Simulation summary

HfZr5Al3N3 in #8
functional: GGA-PBEsol
remark: without LO-TO splitting
highest zone-center phonon frequency: 543 cm-1

MnCrB2 in #38
functional: PET-OMat-S (machine-learned potential)
remark: without LO-TO splitting
highest zone-center phonon frequency: 784 cm-1

SrAg2SiTe4 in #23
functional: r²SCAN
remark: without LO-TO splitting
highest zone-center phonon frequency: 352 cm-1

Pt2ZnGa2 in #164
functional: r²SCAN
remark: without LO-TO splitting
highest zone-center phonon frequency: 221 cm-1

CdHgZn5O7 in #160
functional: GGA-PBEsol
remark: without LO-TO splitting
highest zone-center phonon frequency: 573 cm-1

In5NP3As in Imm2
functional: r²SCAN
remark: without LO-TO splitting
highest zone-center phonon frequency: 400 cm-1

RbMgSbBr6 in #149
functional: GGA-PBEsol
remark: without LO-TO splitting
highest zone-center phonon frequency: 249 cm-1

CaCuAl6 in #123
functional: MACE-MPA-0 (machine-learned potential)
remark: without LO-TO splitting
highest zone-center phonon frequency: 374 cm-1

Co2C in Pnnm, -2.25% biaxial strain in the (001) plane, other dimensions held
functional: HSE
remark: without LO-TO splitting
highest zone-center phonon frequency: 733 cm-1

Ag2HgGeTe4 in #121
functional: GGA-PBEsol
remark: without LO-TO splitting
highest zone-center phonon frequency: 215 cm-1

Na2PbSnCl6 in R3, -2% uniaxial strain along [0001]
functional: r²SCAN
remark: without LO-TO splitting
highest zone-center phonon frequency: 231 cm-1

AgAuTe2 in #156
functional: SevenNet-l3i5 (machine-learned potential)
remark: without LO-TO splitting
highest zone-center phonon frequency: 152 cm-1

IrCu3 in #221
functional: GGA-PBEsol
remark: without LO-TO splitting
highest zone-center phonon frequency: 249 cm-1

Sr3Ag2Mg2P4 in #164, -1% biaxial strain in the (10-10) plane
functional: GGA-PBEsol
remark: without LO-TO splitting
highest zone-center phonon frequency: 337 cm-1

TiRuFeGe in #216, -1.5% uniaxial strain along [001]
functional: PET-OMat-S (machine-learned potential)
remark: without LO-TO splitting
highest zone-center phonon frequency: 275 cm-1

Co4Rh in #87
functional: GGA-PBEsol
remark: without LO-TO splitting
highest zone-center phonon frequency: 247 cm-1

Ca2N2F in #15, on the lattice of Ba2N2F
functional: GGA-PBEsol
remark: without LO-TO splitting
highest zone-center phonon frequency: 1181 cm-1

Cs2LiInCl6 in #164, +1.5% uniaxial strain along [1-100], other dimensions held
functional: r²SCAN
remark: without LO-TO splitting
highest zone-center phonon frequency: 340 cm-1
expt.: unstrained Cs2LiInCl6 (R-3m): highest zone-centre phonon = 321 cm⁻¹ (powder, Raman)

Hg2SeTe in #160, +4.5% biaxial strain in the (11-20) plane
functional: PET-OMat-S (machine-learned potential)
remark: without LO-TO splitting
highest zone-center phonon frequency: 140 cm-1

Ba3In2O6 in #139, +1.5% shear strain between [110] and [001]
functional: PET-MAD-S 1.6 (machine-learned potential)
remark: without LO-TO splitting
highest zone-center phonon frequency: 583 cm-1

L10 VPt, +4.5% biaxial strain in the (100) plane, other dimensions held
functional: GGA-PBEsol
remark: without LO-TO splitting
highest zone-center phonon frequency: 160 cm-1

Li3LuBr6 in R3
functional: SevenNet-l3i5 (machine-learned potential)
remark: without LO-TO splitting
highest zone-center phonon frequency: 238 cm-1

zinc-blende MgSe in F-43m, +1.5% biaxial strain in the (111) plane
functional: PBEsol+D3
remark: without LO-TO splitting
highest zone-center phonon frequency: 284 cm-1

Sn3InO in #221
functional: r²SCAN
remark: without LO-TO splitting
highest zone-center phonon frequency: 79 cm-1